DFT results

In2MgSr in Fm-3m, cubic was studied in DFT-PBEsol, where its volume equals 27 Å³ per atom.
hexagonal GaTe in P63/mmc (+5.4% shear strain between [11-20] and [1-100]) was studied in rVV10 (remark: without LO-TO splitting), where its highest zone-center phonon equals 265 cm⁻¹. When GaTe (P63/mmc) is measured, the highest zone-centre phonon is 287 cm⁻¹ (by Raman spectroscopy, on a film).
δ-AuSn in P63/mmc (-1.2% biaxial strain in the (0001) plane) was studied in r2SCAN+D3(BJ), where its density of states within about 0.2 eV of the Fermi level equals 0.316 states/eV per atom, its mean Fermi velocity equals 11.95 10⁵ m/s, its energy relative to the unstrained cell equals 3.636 meV/atom and its mean in-plane stress, positive in tension equals -2.183 GPa.
low-cristobalite AlPO4 was studied in vdW-DF, where its volume equals 14 Å³ per atom. In experiments on AlPO4 (P3121), the volume is 12.86 Å³/atom (diffraction).